DFT results

Janus SSeSn (P3m1, #156)
functional: PBE+D3(BJ)
volume per atom: 24 Å^3/atom

Ti2PtPdSi2 (Pmn21), +3% biaxial strain in the (100) plane
functional: DFT (PBE)
volume per atom: 15 Å^3/atom

InN8Sc6Y (C2/m, #12), at p = 12 GPa
functional: DFT (PBEsol)
volume per atom: 11 Å^3/atom

O4SnZr (Cmmm, #65)
functional: PET-OMAD-S (machine-learned potential)
volume per atom: 12 Å^3/atom

GaPbPt6 (P4/mmm, #123)
functional: PET-OMAD-S (machine-learned potential)
volume per atom: 16 Å^3/atom

hexagonal diamond silicon
functional: GFN1-xTB (tight binding)
volume per atom: 22 Å^3/atom
lab value: Si (Fd-3m): volume 20.02 Å³/atom (diffraction)

Tl2Ba2CuO6 (I4/mmm), +1.5% uniaxial strain along [110]
functional: DFT (PBE)
volume per atom: 17 Å^3/atom
lab value: unstrained Tl2Ba2CuO6 (Cmce): volume 15.87 Å³/atom (diffraction)

CdCs2O6SSe (R3m, #160)
functional: CHGNet 0.3.0 (machine-learned potential)
volume per atom: 19 Å^3/atom

W2MoSi6 (C222), +1.5% biaxial strain in the (001) plane
functional: MACE-MPA-0 (machine-learned potential)
volume per atom: 14 Å^3/atom

BiInSe2Te (R3m, #160)
functional: vdW-DF-C09
volume per atom: 29 Å^3/atom

rock salt germanium monotelluride
functional: PBE+SOC
volume per atom: 28 Å^3/atom
lab value: volume 27.27 Å³/atom (diffraction)

body-centered tetragonal indium
functional: DFT (PBE)
volume per atom: 27 Å^3/atom
lab value: volume 25.49 Å³/atom (diffraction)

half-Heusler HfNiSi
functional: DFT (PBE)
volume per atom: 16 Å^3/atom

Zn5Ge (R32)
functional: DFT (PBE)
volume per atom: 17 Å^3/atom

Al2AsGa2P3 (Pm, #6), +0.8% [100] uniaxial strain
functional: DFT (PBE)
volume per atom: 22 Å^3/atom

ordered MoS0.5Se1.5 (P3m1, #156)
functional: PBE+D3(BJ)
volume per atom: 19 Å^3/atom

PtSe6SnV (P3m1, #156), +1.5% [11-20] uniaxial strain
functional: rev-vdW-DF2
volume per atom: 23 Å^3/atom

gold
functional: rSCAN
volume per atom: 18 Å^3/atom
lab value: volume 16.88 Å³/atom (293 K, diffraction)

AsFe6Sn (P-6m2, #187)
functional: DFT (PBE)
volume per atom: 13 Å^3/atom

ordered AlSe0.5S0.5 (P-6m2, #187), P-6m2-type order, 0% pairs of dissimilar atoms
functional: PET-MAD-S 1.6+D3(BJ) (machine-learned potential)
volume per atom: 23 Å^3/atom

RhRu (P2/m, #10)
functional: SevenNet-0 (machine-learned potential)
volume per atom: 14 Å^3/atom

AlAsInP (Pmm2, #25), ε_biax = +0.75% in the (001) plane
functional: PW91
volume per atom: 25 Å^3/atom

ordered Ge0.4375Si0.5625 (Pm, #6), ε_biax = -2.4% in the (010) plane
functional: DFT (PBEsol)
volume per atom: 21 Å^3/atom

FeCo2Si (Fm-3m), +0.5% biaxial strain in the (001) plane
functional: MACE-MPA-0 (machine-learned potential)
volume per atom: 11 Å^3/atom